{"formula": "Ca2TaO3", "sg": "#12", "xc": "HSEsol", "remark": "doubtful: a missing or small moment may come from starting with too little spin, or none", "electronic density of states near the Fermi level (within about 0.4 eV) [states/eV per atom]": 0.170}
{"formula": "Al3PAs2", "sg": "#156", "case": "uniaxial [1-100] strain of +1%", "xc": "r2SCAN-L", "calculated lowest direct bandgap [eV]": 2.412}
{"formula": "Y2PtGa3", "sg": "#8", "xc": "r²SCAN", "volume per atom [Å^3/atom]": 20}
{"formula": "Ba2CN2BrCl", "sg": "Cm", "xc": "HSE", "bulk modulus B [GPa]": 35}
{"formula": "CdI2-type VI2", "sg": "#164", "case": "uniaxial [1-100] strain of -3%", "xc": "DFT-LDA", "remark": "without LO-TO splitting", "highest-frequency Γ mode without LO–TO splitting [cm-1]": 214}
{"formula": "SrCaAuSb", "sg": "#216", "case": "lattice parameters set to SrCaAuBi values", "xc": "HSE", "calculated lowest direct bandgap [eV]": 0.681}
{"formula": "K2PdH2", "sg": "#139", "xc": "PET-OMat-S (machine-learned potential)", "volume per atom [Å^3/atom]": 21}
{"formula": "TaW3Mo4", "sg": "#47", "case": "-1.5% (100) biaxial strain", "xc": "r²SCAN", "lowest optical-branch frequency at the BZ center (negative for an imaginary mode) [cm-1]": 101.4}
{"formula": "SrRu2As2", "sg": "I4/mmm", "xc": "GGA-PBEsol", "elastic stiffness coefficient c33 [GPa]": 63.55, "elastic stiffness coefficient c44 [GPa]": 42.40, "ν_VRH": 0.253, "polycrystalline P-wave velocity [km/s]": 4.351, "transverse wave speed c_T in a polycrystalline solid [km/s]": 2.501, "θ_D from the mean sound velocity [K]": 309.4, "lab value": "Debye temperature = 271 K (ThCr2Si2-type tetragonal, ceramic, calorimetric, low-temperature heat capacity)"}
{"formula": "HfGeO4", "sg": "#88", "case": "uniaxial [100] strain of +1.2%", "xc": "r²SCAN", "remark": "without LO-TO splitting", "highest-frequency Γ mode without LO–TO splitting [cm-1]": 794}
{"formula": "CsKBi2O5", "sg": "#1", "xc": "HSE", "remark": "doubtful: it includes the strain energy of another functional's geometry", "mixing energy relative to Cs2Bi2O5 and K2Bi2O5 in the P1 structure [meV per atom]": 16.38}
{"formula": "ordered Sc0.5Al0.5N", "sg": "#26", "xc": "GGA-PBEsol", "longest Al–X distance (X = first-shell neighbor) [Å]": 1.964}
{"formula": "WNbC2", "sg": "#25", "xc": "DFT-LDA", "volume per atom [Å^3/atom]": 11}
{"formula": "ScZrTe", "sg": "#129", "xc": "GGA-PBEsol", "volume per atom [Å^3/atom]": 22}
{"formula": "TaNbMn", "sg": "#74", "xc": "r2SCAN+rVV10", "electronic density of states near the Fermi level (within about 0.2 eV) [states/eV per atom]": 0.725, "spin polarization near the Fermi level [%]": 46.40, "largest single-site spin moment (m_max) [μ_B]": 2.171}
{"formula": "VWSe2Te2", "sg": "#187", "xc": "r2SCAN+rVV10", "remark": "without LO-TO splitting", "highest-frequency Γ mode without LO–TO splitting [cm-1]": 322}
{"formula": "Ca2ZnNSb", "sg": "#123", "xc": "GGA-PBEsol", "elastic stiffness coefficient c33 [GPa]": 137.6, "elastic stiffness coefficient c44 [GPa]": 61.26, "ν_VRH": 0.219, "polycrystalline P-wave velocity [km/s]": 5.315, "transverse wave speed c_T in a polycrystalline solid [km/s]": 3.189, "θ_D from the mean sound velocity [K]": 390.3}
{"formula": "SrSc2S4", "sg": "#97", "xc": "GGA-PBEsol", "remark": "doubtful: the cell is unstable against strain in DFT", "elastic stiffness coefficient c11 [GPa]": 57.06, "elastic stiffness coefficient c12 [GPa]": 8.58, "elastic stiffness coefficient c13 [GPa]": 13.62, "elastic stiffness coefficient c33 [GPa]": 124.7, "elastic stiffness coefficient c44 [GPa]": -6.96}
{"formula": "TaNbAgCl12", "sg": "#1", "xc": "r2SCAN+D3(BJ)", "remark": "doubtful: the average over energy may be far from the value at the Fermi level itself, and can even change the other way", "electronic density of states near the Fermi level (within about 0.4 eV) [states/eV per atom]": 0.200}
{"formula": "ZrTa5Pt2", "sg": "#115", "xc": "r²SCAN", "phonon contribution to the basal-plane electrical resistivity at 300 K [μΩ·cm]": 127.8, "phonon-limited electrical resistivity ρ_c at 300 K [μΩ·cm]": 90.13, "electron-phonon coupling parameter": 0.681, "conduction-electron mean free path at 300 K [nm]": 2.897}
{"formula": "Sn2Pb3Si3", "sg": "#35", "case": "+1% (001) biaxial strain", "xc": "r²SCAN", "longest Si–X distance (X = first-shell neighbor) [Å]": 2.734, "(001) out-of-plane strain [%]": -1.030}
{"formula": "GeSi2", "sg": "#74", "case": "at 2 GPa", "xc": "GFN1-xTB (tight binding)", "volume per atom [Å^3/atom]": 22}
{"formula": "PtCu2Al4", "sg": "#65", "xc": "PET-OMat-S (machine-learned potential)", "volume per atom [Å^3/atom]": 15}
{"formula": "ordered Hf0.5Zr0.25Ti0.25N", "sg": "#187", "xc": "AM05", "electronic density of states near the Fermi level (within about 0.2 eV) [states/eV per atom]": 0.271}